Simulation summary

Crystal  Symmetry  Method  net spin moment [μB/atom]  lab value
UFe₆Ga₆  Immm  DFT (r2SCAN)  0.89  saturation moment per atom = 0.9462 μB (5 K, magnetization along the easy a axis)
Y6NiRu  Pmc21  DFT (r2SCAN)  0.03  -
FeNb₂Se₄  C2/m  DFT (r2SCAN)  0.00  -
MnRhPtGa  I4̄m2  DFT (r2SCAN)  0.00  -
CaEu(CN₂)Cl₂  Cm  DFT (r2SCAN)  1.00  -
K2CrWN4  P1  DFT (r2SCAN)  0.00  -
La2MgAg4Al3  P-4m2  DFT (r2SCAN)  0.03  -
V₂WPt₈  C2/m  DFT (r2SCAN)  0.00  -
Gd2Pd3PtSn2  P3m1  DFT (r2SCAN)  1.80  -
Ba4PtAg  C2/c  r²SCAN+rVV10  0.07  -
Ba₃PdP  P2₁/c  r²SCAN+rVV10  0.15  -
EuSn3I8  R-3m  r²SCAN+rVV10  0.58  -
NaPb₂PuBr₈  P1̄  r²SCAN+U  0.42  -
Sr₂MnRh₄As₃  P4̄m2  DFT (r2SCAN)  0.00  -
Fe₇Ge₃  C2/m  DFT (r2SCAN)  1.84  -
ZrFeIr  Imma  DFT (r2SCAN)  0.00  -
MnZr2Se4  C2/m  DFT (r2SCAN)  0.00  -
BiMn(BO3)2  P-1  r²SCAN+U  0.00  -
Y₂Ru₃Ga₅  Ibam  DFT (r2SCAN)  0.05  -
MnRh₄Zn₂Sn  P4/mmm  DFT (r2SCAN)  0.00  -
Y₂CoPt  Pmc2₁  DFT (r2SCAN)  0.00  -
CuCoOS  P21/m  DFT (r2SCAN)  0.00  -
Cs₂CrBrCl₅  Fmm2  r²SCAN+U+rVV10  0.22  -
Fr4CoO3  P-1  r²SCAN+U+rVV10  0.00  -